First-principles data

Crystal; Space group; Method; Lattice constant a [Å]; Lattice constant b [Å]; Lattice constant c [Å]; Density [g/cm³]; Mean distance to the nearest neighbour [Å]; Shortest distance from P to its first shell of neighbours [Å]; experiment
gamma-P3N5; Imm2; PBEsol; 2.618; 12.91; 4.410; 3.630; 1.667; 1.581; a = 2.617 Å (powder, synchrotron XRD, on the paper's own axes), density 3.65 g/cm³ (γ)